Computed values

ZrS (P4/nmm) | CHGNet 0.3.0 (machine-learned potential) | average volume per atom: 18.5 A^3/atom; vs lab value: volume 19.88 Å³/atom (diffraction)
ZB indium phosphide, (111)-plane biaxial strain: +0.75% | GW (G0W0@PBE) | calculated minimum direct band gap: 1.045 eV; vs lab value: unstrained InP (zincblende, F-43m): band gap 1.34 eV (300 K)
tetragonal barium molybdate | DFT (PBEsol) | Voigt–Reuss–Hill shear modulus: 25.20 GPa | Hill-averaged Young's modulus: 66.77 GPa | elastic tensor component C11: 97.40 GPa | elastic tensor component C12: 57.61 GPa | elastic tensor component C13: 45.37 GPa | elastic tensor component C33: 84.03 GPa
ScCu2 (I4/mmm) | DFT (PBEsol) | average volume per atom: 14.6 A^3/atom
boron nitride (F4̄3m, cubic), at 8 GPa | B3PW91 | calculated energy gap: 6.36 eV; vs lab value: BN (zincblende, F-43m) at ambient pressure: band gap 6.4 eV (300 K, indirect)
brucite MgH₂O₂, at 6 GPa | PET-OMat-S+D3(BJ) (machine-learned potential) | average volume per atom: 7.3 A^3/atom; vs lab value: MgH2O2 (P-3m1) at ambient pressure: volume 8.20 Å³/atom (diffraction)
Cu₃Ir (Pm3̄m, cubic) | PET-OMAD-S (machine-learned potential) | transverse acoustic velocity v_T in polycrystalline form: 2.216 km/s | Debye temperature (elastic): 323.5 K
Li3Ga2 (R-3m) | DFT (PBEsol) | DOS near E_F (about ±0.2 eV): 0.183 states/eV per atom | orientationally averaged unscreened plasma frequency: 5.680 eV | ħω_p,ab: 5.899 eV | c-axis unscreened plasma energy: 5.214 eV | ⟨ρλ⟩ (orientational average): 15.12 10⁻¹⁶ Ω m² | ab-plane ρ × λ: 14.04 10⁻¹⁶ Ω m²
zinc-blende BP (F-43m), at 20 GPa | DFT (PBE) | average volume per atom: 10.6 A^3/atom; vs lab value: BP (F-43m) at ambient pressure: volume 11.68 Å³/atom (diffraction)
ordered GaP₀.₅As₀.₅ (P3m1, trigonal) | PET-OMAD-S (machine-learned potential) (remark: without LO-TO splitting) | ω_max(Γ): 337 cm^-1
K₄H₃I (Pm3̄m, cubic) | DFT (PBEsol) | enthalpy of formation: -0.43 eV/atom
fluorite-type PtGa₂ | WC | average volume per atom: 17.7 A^3/atom; vs lab value: volume 17.21 Å³/atom (diffraction)
cubic aluminum arsenide, +3% uniaxial deformation along [110] | SevenNet-l3i5 (machine-learned potential) | average volume per atom: 23.9 A^3/atom; vs lab value: unstrained AlAs (F-43m): volume 22.67 Å³/atom (diffraction)
iridium oxide (P4₂/mnm, tetragonal), at 3 GPa | DFT (PBEsol) | average volume per atom: 10.4 A^3/atom; vs lab value: IrO2 (P42/mnm) at ambient pressure: volume 10.68 Å³/atom (diffraction)
AlB2-type titanium diboride | DFT (PBE) | average volume per atom: 8.6 A^3/atom; vs lab value: volume 8.55 Å³/atom (diffraction)
cubic perovskite CsCdBr3 (Pm-3m) | DFT (PBEsol) | Voigt–Reuss–Hill shear modulus: 13.44 GPa | Hill-averaged Young's modulus: 35.03 GPa | elastic tensor component C11: 54.31 GPa | elastic tensor component C12: 17.21 GPa | elastic tensor component C44: 10.82 GPa; vs lab value: CsCdBr3 (P63/mmc): shear modulus 7.7 GPa (G66, approximate)